Computed values

Sr$_{2}$SiS$_{4}$ (P2$_{1}$, #4) / r2SCAN / V/N: 25 Å3/atom
Ga$_{2}$Sr$_{3}$O$_{6}$ (R-3m, #166) / r2SCAN / V/N: 16 Å3/atom
ZrSc$_{2}$N$_{3}$ (C2/m, #12) / r2SCAN / V/N: 12 Å3/atom
Zn$_{2}$SiSe$_{4}$ (I-42m, #121) / r²SCAN+rVV10 / V/N: 23 Å3/atom
Li2HfAs2 (P-3m1) / r²SCAN+rVV10 / V/N: 18 Å3/atom
BiCa$_{2}$H (P4/nmm, #129) / HSE06 / V/N: 24 Å3/atom
CaB$_{2}$C$_{2}$ (I4/mcm, #140) / r²SCAN+rVV10 / V/N: 10 Å3/atom
Al$_{2}$CaO$_{4}$ (P2$_{1}$, #4) / r²SCAN+rVV10 / V/N: 13 Å3/atom; vs observed: Al2CaO4 (P21/c): volume = 12.76 Å³/atom (diffraction)
Sb$_{8}$Te$_{3}$ (R-3m, #166) / r²SCAN+D4 / V/N: 32 Å3/atom
La2Ni4ZnSi3 (P4mm) / r2SCAN / V/N: 17 Å3/atom
OsAs$_{12}$O$_{20}$ (I23, #197) / r2SCAN / V/N: 13 Å3/atom
delta-Y$_{2}$S$_{3}$ / r2SCAN / V/N: 24 Å3/atom; vs observed: volume = 23.57 Å³/atom (293 K, diffraction)
ordered Cs$_{0.5}$Na$_{0.5}$O (P6$_{3}$/mmc, #194) / r²SCANh / V/N: 18 Å3/atom
Cs3AuSi4 (Pmmn) / r2SCAN / V/N: 35 Å3/atom
Al$_{3}$CuP$_{2}$Se$_{2}$ (P-4m2, #115) / r2SCAN / V/N: 21 Å3/atom
Co$_{2}$Ge$_{3}$ (C2/c, #15) / r2SCAN / V/N: 15 Å3/atom
Sc5Se4 (I4/m) / r2SCAN / V/N: 23 Å3/atom
DySiO (R-3m, #166) / r²SCAN+rVV10 / V/N: 17 Å3/atom
NiNaB$_{3}$O$_{7}$ (Cmme, #67) / r²SCAN+U / V/N: 8 Å3/atom
CaCrF6 (R-3) / r²SCANh / V/N: 14 Å3/atom; vs observed: volume = 14.54 Å³/atom (diffraction)
CuPt-ordered GaAlAs2 (R3m) / r²SCAN+rVV10 / V/N: 23 Å3/atom
AuSCl (P21/c) / HSE06+D3 / V/N: 24 Å3/atom
ordered BeTe$_{0.5}$Se$_{0.5}$ (I-42d, #122) / HSE06+D3 / V/N: 19 Å3/atom
B2 YIr (Pm-3m) / r2SCAN / V/N: 20 Å3/atom; vs observed: volume = 19.65 Å³/atom (diffraction)
Pd4Pt5 (I4/mmm) / r²SCAN+rVV10 / V/N: 15 Å3/atom
AlB2 (P6/mmm) / r²SCAN+rVV10 / V/N: 8 Å3/atom
Sn6SiO8 (P63mc) / r2SCAN / V/N: 18 Å3/atom; vs observed: volume = 18.77 Å³/atom (diffraction)
Al$_{4}$SmBa (F-43m, #216) / r2SCAN / V/N: 23 Å3/atom
SrHF$_{3}$ (Pnma, #62) / r²SCAN+rVV10 / V/N: 12 Å3/atom
Sc3Cu (Pnma) / r2SCAN / V/N: 21 Å3/atom
GaCdAgTe$_{3}$ (Cc, #9) / r²SCAN+rVV10 / V/N: 32 Å3/atom
ordered Hf$_{0.75}$Zr$_{0.25}$O$_{2}$ (I-42m, #121) / HSE06 / V/N: 11 Å3/atom